DFT (PBEsol) gives rhombohedral Zn3Si5 in R-3m, #166 (on the lattice of Zn3Ga5) a computed band gap of 0.00 eV.

vdW-DF predicts that orthorhombic Pd8NbHf3 in Immm, #71 has a computed band gap of 0.00 eV.

WC predicts that 2H delafossite AlAgO2 (+0.75% biaxial strain in the (11-20) plane) has a computed band gap of 1.39 eV. In the lab, unstrained AlAgO2 (Pna21) shows a band gap of 2.8 eV (powder).

HSE06 hybrid DFT predicts that triclinic Te2O2I7Br in P1, #1 (on the lattice of W2O2I7Br) has a computed band gap of 0.72 eV.

evGW0@r²SCAN gives Zn4As2IBr in I-4 (+1.6% biaxial strain in the (100) plane, other dimensions held) a computed band gap of 2.40 eV.

DD-RSH-CAM predicts that trigonal Na3ClBr2 in P-3m1, #164 (at 0.5 GPa) has a computed band gap of 7.49 eV.

optB88-vdW predicts that BaInGa2Ge in Imm2 has a computed band gap of 0.00 eV.

HISS predicts that Hg4SSe2Te in Pmm2 has a computed band gap of 0.16 eV.

r²SCAN+rVV10 gives SiSTe in R-3m (+1.5% biaxial strain in the (0001) plane) a computed band gap of 0.00 eV.

HISS gives tetragonal NiCoZrSi2 in I-4m2, #119 (-1% uniaxial strain along [001]) a computed band gap of 0.00 eV.

vdW-DF-cx predicts that GePb2Si2C4Sn in P1 has a computed band gap of 0.59 eV.

HSE06+D3(BJ) predicts that monoclinic Re3S5Te in Cm, #8 has a computed band gap of 0.00 eV.